DFT results

SiGe (space group P3m1) / r²SCAN / shear modulus (Hill average): 63.04 GPa / Young's modulus (Hill average): 152.1 GPa / elastic constant C11: 178.4 GPa / elastic constant C12: 46.05 GPa / elastic constant C13: 34.83 GPa
InBPSb (space group R3m) / PET-OMAD-S (machine-learned potential) / shear modulus (Hill average): 42.61 GPa / Young's modulus (Hill average): 107.2 GPa / elastic constant C11: 134.4 GPa / elastic constant C12: 39.33 GPa / elastic constant C13: 37.66 GPa / elastic constant C33: 171.0 GPa
TaNb3As2Bi2 (space group Cm) / PET-OMat-S (machine-learned potential) / shear modulus (Hill average): 63.06 GPa / Young's modulus (Hill average): 163.1 GPa
LiBr (space group F-43m) / PET-OMAD-S+D3(BJ) (machine-learned potential) / shear modulus (Hill average): 5.84 GPa / Young's modulus (Hill average): 16.17 GPa / energy relative to the rocksalt structure: 58.43 meV/atom / Poisson's ratio (Hill average): 0.384 / longitudinal speed of sound in a polycrystal: 3.157 km/s / transverse speed of sound in a polycrystal: 1.369 km/s; vs experiment: LiBr (Fm-3m): Poisson's ratio = 0.267 (single crystal, 300 K), longitudinal speed of sound = 3.62 km/s (298 K); LiBr (NaCl structure, Fm-3m): Young's modulus = 37.67 GPa (polycrystal, 298 K, Voigt-Reuss-Hill average of single-crystal constants, from single-crystal elastic constants); LiBr (rock salt, Fm-3m): shear modulus = 15.06 GPa (295 K, Hill average of single-crystal elastic constants, ultrasonic pulse), transverse speed of sound = 2.083 km/s (295 K, Hill average of single-crystal elastic constants, ultrasonic pulse)
BaSrRuTiO6 (space group F-43m) / MACE-MPA-0 (machine-learned potential) / shear modulus (Hill average): 80.89 GPa / Young's modulus (Hill average): 209.4 GPa
In6AlN5As2 (space group R3m) / PET-OMat-S (machine-learned potential) / shear modulus (Hill average): 27.21 GPa / Young's modulus (Hill average): 73.98 GPa / elastic constant C11: 118.7 GPa / elastic constant C12: 64.13 GPa / elastic constant C13: 67.76 GPa / elastic constant C33: 163.9 GPa
InGaAlN3 (space group Cc) / SevenNet-0+D3(BJ) (machine-learned potential) / shear modulus (Hill average): 82.93 GPa / Young's modulus (Hill average): 215.0 GPa / Poisson's ratio (Hill average): 0.296 / Vickers hardness (empirical estimate): 12.52 GPa / longitudinal speed of sound in a polycrystal: 7.088 km/s / transverse speed of sound in a polycrystal: 3.815 km/s
YGa2 (space group P6/mmm) / PET-OMat-S (machine-learned potential) / shear modulus (Hill average): 48.97 GPa / Young's modulus (Hill average): 118.1 GPa / elastic constant C11: 162.3 GPa / elastic constant C12: 46.78 GPa / elastic constant C13: 40.86 GPa / elastic constant C33: 71.35 GPa
FeCoPd (space group I4mm) / MACE-MPA-0 (machine-learned potential) (remark: doubtful: it relaxed to a cell whose proportions differ from the given one's by over 8%) / shear modulus (Hill average): 57.44 GPa / Young's modulus (Hill average): 153.2 GPa / elastic constant C11: 243.6 GPa / elastic constant C12: 59.92 GPa / elastic constant C13: 148.1 GPa / elastic constant C33: 200.2 GPa
Na3Bi (space group Fm-3m) / LDA / shear modulus (Hill average): 11.37 GPa / Young's modulus (Hill average): 29.23 GPa / elastic constant C11: 26.70 GPa / elastic constant C12: 20.76 GPa / elastic constant C44: 25.38 GPa / Poisson's ratio (Hill average): 0.286
Al4As3Bi (space group P3m1) / GGA-PBEsol (remark: doubtful) / shear modulus (Hill average): 19.98 GPa / Young's modulus (Hill average): 54.12 GPa / elastic constant C11: 88.35 GPa / elastic constant C12: 64.52 GPa / elastic constant C13: 32.30 GPa / elastic constant C33: 123.2 GPa
In5P3Bi2 (space group I-4m2) / GGA-PBEsol / shear modulus (Hill average): 20.78 GPa / Young's modulus (Hill average): 54.88 GPa / elastic constant C11: 86.34 GPa / elastic constant C12: 26.40 GPa / elastic constant C13: 40.54 GPa / elastic constant C33: 70.72 GPa